DFT results

According to PET-OMat-S+D3(BJ) (machine-learned potential), Rb3K2LiSb2 [R-3m] has a shear modulus (Hill average) of 6.98 GPa, a Young's modulus (Hill average) of 17.88 GPa, an elastic constant C11 of 28.72 GPa, an elastic constant C12 of 9.52 GPa, an elastic constant C13 of 2.90 GPa and an elastic constant C33 of 33.97 GPa.
At the DFT-r2SCAN level, hafnium osmium palladium phosphide (Hf2OsPdP2) [P-4m2] shows a shear modulus (Hill average) of 53.66 GPa, a Young's modulus (Hill average) of 145.8 GPa, an elastic constant C11 of 263.0 GPa, an elastic constant C12 of 114.4 GPa and an elastic constant C13 of 145.3 GPa.
According to SevenNet-l3i5 (machine-learned potential), the Mg-Ir-Cu-Zn compound MgIrCuZn [Pmmm] (remark: doubtful: it relaxed to a cell whose proportions differ from the given one's by over 8%) has a shear modulus (Hill average) of 40.42 GPa, a Young's modulus (Hill average) of 110.4 GPa, a Poisson's ratio (Hill average) of 0.366, a longitudinal speed of sound in a polycrystal of 4.381 km/s, a transverse speed of sound in a polycrystal of 2.013 km/s and an elastic Debye temperature of 277.7 K.
At the SevenNet-0 (machine-learned potential) level, La4SiSbSe2 [Imma] shows a shear modulus (Hill average) of 21.12 GPa, a Young's modulus (Hill average) of 56.80 GPa, a Poisson's ratio (Hill average) of 0.344, a longitudinal speed of sound in a polycrystal of 3.898 km/s, a transverse speed of sound in a polycrystal of 1.899 km/s and an elastic Debye temperature of 203.1 K.
At the SevenNet-l3i5 (machine-learned potential) level, barium lanthanum titanium carbide (BaLaTi2C5) [P4/mmm] shows a shear modulus (Hill average) of 42.70 GPa, a Young's modulus (Hill average) of 116.9 GPa, an elastic constant C11 of 281.5 GPa, an elastic constant C12 of 127.1 GPa, an elastic constant C13 of 109.8 GPa and an elastic constant C33 of 153.6 GPa.
According to SevenNet-0 (machine-learned potential), yttrium iron aluminum germanide (Y2FeAl4Ge2) [I4/mmm] has a shear modulus (Hill average) of 30.24 GPa, a Young's modulus (Hill average) of 81.29 GPa, an elastic constant C11 of 132.0 GPa, an elastic constant C12 of 68.10 GPa, an elastic constant C13 of 63.30 GPa and an elastic constant C33 of 129.2 GPa.
At the PET-OMAD-S (machine-learned potential) level, rhenium boride (ReB2) [P63/mmc] shows a shear modulus (Hill average) of 134.8 GPa, a Young's modulus (Hill average) of 354.9 GPa, an elastic constant C11 of 569.2 GPa, an elastic constant C12 of 184.1 GPa, an elastic constant C13 of 189.0 GPa and an elastic constant C33 of 631.8 GPa. In the lab, ReB2 (hexagonal ReB2 type, P63/mmc) shows a shear modulus of 273 GPa (295 K, resonant ultrasound spectroscopy) and a Young's modulus of 661 GPa (295 K, resonant ultrasound spectroscopy).
At the EAM (force field) level, the Fe-Cu-Ni compound FeCuNi5 [Imm2] shows a shear modulus (Hill average) of 73.76 GPa, a Young's modulus (Hill average) of 191.4 GPa, a Poisson's ratio (Hill average) of 0.297, a longitudinal speed of sound in a polycrystal of 5.393 km/s, a transverse speed of sound in a polycrystal of 2.896 km/s and an elastic Debye temperature of 431.1 K.
At the PET-MAD-S 1.6 (machine-learned potential) level, Cd3MgS3Se [P4/mmm] shows a shear modulus (Hill average) of 37.99 GPa, a Young's modulus (Hill average) of 97.80 GPa, an elastic constant C11 of 128.4 GPa, an elastic constant C12 of 50.82 GPa, an elastic constant C13 of 50.63 GPa and an elastic constant C33 of 128.6 GPa.
According to MACE-MPA-0 (machine-learned potential), AlGa3Sb2As2 [R3m] has a shear modulus (Hill average) of 27.10 GPa, a Young's modulus (Hill average) of 69.45 GPa, an elastic constant C11 of 95.92 GPa, an elastic constant C12 of 34.84 GPa, an elastic constant C13 of 27.28 GPa and an elastic constant C33 of 105.8 GPa.
At the SevenNet-0+D3(BJ) (machine-learned potential) level, CTe2 [R-3m] (remark: doubtful: it relaxed to a cell whose proportions differ from the given one's by over 8%) shows a shear modulus (Hill average) of 7.32 GPa, a Young's modulus (Hill average) of 19.67 GPa, an elastic constant C11 of 17.17 GPa, an elastic constant C12 of 10.51 GPa, an elastic constant C13 of 8.23 GPa and an elastic constant C33 of 167.2 GPa.
At the PET-OMat-S (machine-learned potential) level, iron nickel silicide (FeNiSi) [P63/mmc] shows a shear modulus (Hill average) of 61.63 GPa, a Young's modulus (Hill average) of 166.3 GPa, an elastic constant C11 of 289.8 GPa, an elastic constant C12 of 178.9 GPa, an elastic constant C13 of 101.7 GPa and an elastic constant C33 of 317.4 GPa.
According to rev-vdW-DF2, H2Mn2O3 [P-3m1] (remark: not the ground state) has a shear modulus (Hill average) of 23.93 GPa, a Young's modulus (Hill average) of 62.66 GPa, an elastic constant C11 of 135.0 GPa, an elastic constant C12 of 67.80 GPa, an elastic constant C13 of 17.38 GPa and an elastic constant C33 of 68.56 GPa.
At the SevenNet-l3i5 (machine-learned potential) level, the Rh-Co-Ga compound RhCo4Ga5 [P4/mmm] shows a shear modulus (Hill average) of 47.83 GPa, a Young's modulus (Hill average) of 132.0 GPa, an elastic constant C11 of 217.0 GPa, an elastic constant C12 of 163.6 GPa, an elastic constant C13 of 164.7 GPa and an elastic constant C33 of 223.1 GPa.
At the PET-OMAD-S (machine-learned potential) level, Pb3Si3N8 [P-6] shows a shear modulus (Hill average) of 63.87 GPa, a Young's modulus (Hill average) of 161.2 GPa, an elastic constant C11 of 205.0 GPa, an elastic constant C12 of 80.60 GPa, an elastic constant C13 of 40.42 GPa and an elastic constant C33 of 286.1 GPa.
According to EAM (force field), the Fe-Pd-Ni compound FePd3Ni4 [I4/mmm] has a shear modulus (Hill average) of 48.19 GPa, a Young's modulus (Hill average) of 130.5 GPa, an elastic constant C11 of 184.8 GPa, an elastic constant C12 of 127.8 GPa, an elastic constant C13 of 135.3 GPa and an elastic constant C33 of 177.4 GPa.
According to DFT-PBEsol, lithium tantalum oxide (LiTaO2) [P63/mmc] has a shear modulus (Hill average) of 115.4 GPa, a Young's modulus (Hill average) of 283.2 GPa, an elastic constant C11 of 478.8 GPa, an elastic constant C12 of 119.3 GPa and an elastic constant C13 of 48.84 GPa.
At the MACE-MPA-0 (machine-learned potential) level, RbAsI4O12 [C2] shows a shear modulus (Hill average) of 8.06 GPa, a Young's modulus (Hill average) of 19.39 GPa, a Poisson's ratio (Hill average) of 0.203, a longitudinal speed of sound in a polycrystal of 2.314 km/s, a transverse speed of sound in a polycrystal of 1.413 km/s and an elastic Debye temperature of 172.1 K.
At the PET-MAD-S 1.6 (machine-learned potential) level, the Ir-In compound Ir7In [Fm-3m] shows a shear modulus (Hill average) of 156.3 GPa, a Young's modulus (Hill average) of 393.1 GPa, an elastic constant C11 of 422.7 GPa, an elastic constant C12 of 193.2 GPa, an elastic constant C44 of 192.3 GPa and a Poisson's ratio (Hill average) of 0.257.
According to PET-OMat-S (machine-learned potential), MgZr4N5 [I4/m] has a shear modulus (Hill average) of 151.3 GPa, a Young's modulus (Hill average) of 369.4 GPa, an elastic constant C11 of 433.3 GPa, an elastic constant C12 of 117.6 GPa, an elastic constant C13 of 103.9 GPa and an elastic constant C33 of 471.1 GPa.
At the PET-OMat-S (machine-learned potential) level, mercury titanium carbide (HgTi2C) [R-3m] shows a shear modulus (Hill average) of 79.21 GPa, a Young's modulus (Hill average) of 195.8 GPa, an elastic constant C11 of 267.5 GPa, an elastic constant C12 of 79.08 GPa, an elastic constant C13 of 46.48 GPa and an elastic constant C33 of 240.1 GPa.
At the PET-MAD-S 1.6 (machine-learned potential) level, the Ba-Sr-Pt compound BaSrPt [P4/nmm] shows a shear modulus (Hill average) of 7.11 GPa, a Young's modulus (Hill average) of 19.87 GPa, an elastic constant C11 of 42.92 GPa, an elastic constant C12 of 20.26 GPa, an elastic constant C13 of 29.87 GPa and an elastic constant C33 of 51.47 GPa.
At the MACE-MPA-0 (machine-learned potential) level, the Li-Au compound LiAu5 [P2/m] shows a shear modulus (Hill average) of 25.41 GPa, a Young's modulus (Hill average) of 70.79 GPa, a Poisson's ratio (Hill average) of 0.393, a longitudinal speed of sound in a polycrystal of 3.017 km/s, a transverse speed of sound in a polycrystal of 1.268 km/s and an elastic Debye temperature of 164.9 K.
At the PET-OMat-S (machine-learned potential) level, terbium zirconium arsenide (Tb3ZrAs4) [Cmmm] shows a shear modulus (Hill average) of 52.98 GPa, a Young's modulus (Hill average) of 131.7 GPa, a Poisson's ratio (Hill average) of 0.243, a longitudinal speed of sound in a polycrystal of 4.526 km/s, a transverse speed of sound in a polycrystal of 2.638 km/s and an elastic Debye temperature of 303.5 K.